First-principles data

TiPdGe (P-62m), -1% isotropic strain within the (0001) plane by PBE => volume per atom 16 Å³/atom [experiment: unstrained TiPdGe (P-62m): volume = 15.52 Å³/atom (293 K, diffraction)]
HfTiO₄ (Pc), +1% [100] uniaxial strain by PBE => volume per atom 11 Å³/atom
Cs2ZnS2 (Ibam) by GLLB-SC => theoretical minimum direct band gap 5.791 eV
LiGaMo₂O₈ (P-1), -2.4% isotropic strain within the (010) plane by PBEsol => static dielectric constant κ 11
TiO (P-6m2) by PBEsol => formation energy -2.6 eV per atom [experiment: TiO (phase not stated): formation enthalpy = -519.7 kJ/mol, or -2.693 eV/atom (298 K)]
ThTi2O6 (C2/m), +1% uniaxial strain along [001] by PBEsol (remark: without LO-TO splitting) => maximum zone-center phonon frequency (no LO-TO splitting) 741 cm-1 [experiment: unstrained ThTi2O6 (brannerite (monoclinic), C2/m): highest zone-centre phonon = 765 cm⁻¹ (ceramic, Raman spectroscopy)]
L12 AgAu₃ by PET-OMat-S (machine-learned potential) => modulus of rigidity (Hill average) 17.55 GPa, Hill Young's modulus E_H 50.25 GPa, second-order elastic constant C11 135.6 GPa, second-order elastic constant C12 115.9 GPa, second-order elastic constant C44 25.85 GPa, Poisson's ratio (Voigt–Reuss–Hill average) 0.432
MgZnAl₄O₈ (F-43m), +1.5% isotropic strain within the (001) plane by SevenNet-l3i5 (machine-learned potential) => volume per atom 10 Å³/atom